{"formula": "Pb₂HfTiO₆", "sg": "P4/mmm, No. 123", "xc": "DFT (PBE)", "hole effective mass (harmonic mean over directions) [m₀]": 0.437}
{"formula": "Ti₂NbWCo₈", "sg": "Pmm2, No. 25", "case": "+1% (010) biaxial strain", "xc": "DFT (PBEsol)", "remark": "doubtful", "magnetization M [Bohr magnetons per atom]": 0.22}
{"formula": "PbSi₂Ge₃", "sg": "P3m1, No. 156", "case": "at the lattice parameters of SnSi₂Ge₃", "xc": "DFT (PBE)", "average nearest-neighbor distance ⟨d_NN⟩ [Å]": 2.442, "average of the 4 shortest interatomic distances from the Pb site [Å]": 2.653}
{"formula": "Hf₂W₃N₅", "sg": "I4/mmm, No. 139", "xc": "MACE-MPA-0 (machine-learned potential)", "volume per atom [Å³/atom]": 11.1}
{"formula": "Ca₄Sc₂Mn₂O₁₁", "sg": "P4/mmm, No. 123", "xc": "DFT (PBE)", "remark": "not the ground state", "magnetization M [Bohr magnetons per atom]": 0.32}
{"formula": "TiNbSi₂", "sg": "Immm, No. 71", "xc": "optB86b-vdW", "density of states within about 0.2 eV of the Fermi energy [states/eV per atom]": 0.481, "average electron speed at the Fermi level [10⁵ m/s]": 5.448}
{"formula": "Ti3CN2", "sg": "P21/m", "case": "-3% biaxial strain in the (001) plane", "xc": "PET-OMat-S (machine-learned potential)", "volume per atom [Å³/atom]": 9.4}
{"formula": "GeSiO4", "sg": "C2", "case": "+1.5% uniaxial strain along [100], other dimensions held", "xc": "DFT (PBE)", "electron band mass [m₀]": 0.60}
{"formula": "TaSbO₅", "sg": "I4mm, No. 107", "xc": "DFT (PBEsol)", "remark": "doubtful", "hole effective mass (harmonic mean over directions) [m₀]": 1.438}
{"formula": "ordered Mg₀.₅Zn₀.₅O", "sg": "P3̄m1, No. 164", "case": "uniaxially strained by +1.2% along [112̄0]", "xc": "DFT (LDA)", "hole effective mass (harmonic mean over directions) [m₀]": 1.211}
{"formula": "C54 TiSi₂", "case": "pressurized to 4.5 GPa", "xc": "DFT (PBE)", "density of states within about 0.2 eV of the Fermi energy [states/eV per atom]": 0.359}
{"formula": "MnAl₃N", "sg": "P4/mmm, No. 123", "xc": "DFT (PBEsol)", "density of states within about 0.2 eV of the Fermi energy [states/eV per atom]": 0.505, "spin polarization around the Fermi energy [%]": -18.75, "largest atomic spin magnetic moment [μ_B]": 2.674}
{"formula": "zinc-blende AlAs", "sg": "F4̄3m, No. 216", "case": "+2% (111) biaxial strain", "xc": "WC", "E_strain [meV atom⁻¹]": 8.825, "mean in-plane normal stress in the tension-positive convention [GPa]": 2.949}
{"formula": "ordered NbAs₀.₂₅P₀.₇₅", "sg": "C2, No. 5", "case": "+1% (010) biaxial strain", "xc": "DFT (PBEsol)", "cell parameter a [Å]": 4.785, "unit cell dimension b [Å]": 11.26, "unit-cell parameter c [Å]": 4.785, "mass per unit volume [g/cc]": 6.953, "average nearest-neighbor distance ⟨d_NN⟩ [Å]": 2.534, "shortest center-to-vertex distance in the Nb coordination polyhedron [Å]": 2.514}
{"formula": "Hf3TiO8", "sg": "Immm", "case": "-3% uniaxial strain along [100]", "xc": "DFT (PBEsol)", "theoretical lowest direct bandgap [eV]": 2.670}
{"formula": "ordered Cd₀.₅Zn₀.₅Se", "sg": "Pmc2₁, No. 26", "expt.": "Cd0.5Zn0.5Se (alloy, F-43m): band gap = 2.1 eV (experimental value quoted from Adachi's 2009 compilation)", "xc": "hybrid DFT (HSE06)", "theoretical lowest direct bandgap [eV]": 1.460}
{"formula": "CdZnSSe", "sg": "Pmm2, No. 25", "case": "+0.75% (100) biaxial strain", "xc": "DFT (PBEsol)", "volume per atom [Å³/atom]": 23.7}
{"formula": "hexagonal MgB₂", "expt.": "Poisson's ratio = 0.181 (ceramic, resonant ultrasound spectroscopy)", "xc": "DFT (LDA)", "elastic tensor component C13 [GPa]": 48.30, "elastic tensor component C33 [GPa]": 272.2, "elastic tensor component C44 [GPa]": 82.80, "Poisson's ratio (Voigt–Reuss–Hill average)": 0.181, "longitudinal sound speed in the polycrystalline material [km/s]": 11.02, "S-wave velocity of the polycrystalline material [km/s]": 6.880}
{"formula": "fluorite-type LuH₂", "sg": "Fm3̄m, No. 225", "expt.": "volume = 10.62 Å³/atom (diffraction)", "xc": "DFT (PBE)", "volume per atom [Å³/atom]": 10.5}
{"formula": "Bi₄Sb₂Te₉", "sg": "C2/m, No. 12", "xc": "B3LYP", "theoretical band gap [eV]": 0.75}
{"formula": "Sr₂TiMnO₆", "sg": "Fm3̄m, No. 225", "case": "-2.4% (001) biaxial strain", "xc": "DFT (LDA)", "largest atomic spin magnetic moment [μ_B]": 2.479, "mean in-plane normal stress in the tension-positive convention [GPa]": -10.27}
{"formula": "hcp Cu", "sg": "P63/mmc", "case": "+1.2% biaxial strain in the (11-20) plane", "xc": "DFT (PBEsol)", "strain along the (112̄0) plane normal [%]": -1.062}
{"formula": "CsCNTe", "sg": "Pnma", "xc": "DFT (PBEsol)", "mass per unit volume [g/cc]": 3.968, "average nearest-neighbor distance ⟨d_NN⟩ [Å]": 1.888, "cell parameter a [Å]": 8.370, "unit cell dimension b [Å]": 6.584, "unit-cell parameter c [Å]": 8.704, "average Te-site bond length (first coordination sphere) [Å]": 2.016}
{"formula": "Sc₂Al₃BN₆", "sg": "P3m1, No. 156", "case": "at the lattice parameters of Ga₂Al₃BN₆", "xc": "DFT (PBE)", "average nearest-neighbor distance ⟨d_NN⟩ [Å]": 1.803, "average of the 4 shortest interatomic distances from the Sc site [Å]": 1.991}